With r2SCAN meta-GGA, we obtain for TbTiVN<sub>4</sub> (Pna2<sub>1</sub>) an E<sub>form</sub> of -1.54 eV per atom.
Calculations on Ba<sub>2</sub>GeTe<sub>2</sub>Se<sub>2</sub> (Pnma) with r²SCAN+rVV10 yield an atomic volume of 34.2 Å³ per atom. Measurements on Ba2GeTe2Se2 (P21/m) find a volume of 33.13 Å³/atom (diffraction).
Calculations on LaMg<sub>2</sub>GaO<sub>5</sub> (P2<sub>1</sub>/c) with r2SCAN meta-GGA yield an atomic volume of 11.1 Å³ per atom.
With r²SCAN+rVV10, we obtain for PbTiO<sub>4</sub> (P2/c) a calculated E<sub>gap</sub> of 2.05 eV.
Calculations on CaS (P63/mmc) with r2SCAN meta-GGA yield a total magnetic moment per atom of 0.00 μB per atom.
With r2SCAN meta-GGA, we obtain for Sr<sub>2</sub>ZrSe<sub>4</sub> (Pbcn) a total magnetic moment per atom of 0.00 μB per atom.
With r2SCAN meta-GGA, we obtain for the (0001) facet of Sc<sub>3</sub>N (P6<sub>3</sub>22) a specific surface energy of 1.28 J m⁻².
Calculations on Ni<sub>2</sub>IrO<sub>5</sub> (Pnna) with r²SCAN+U yield an E<sub>form</sub> of -0.95 eV per atom.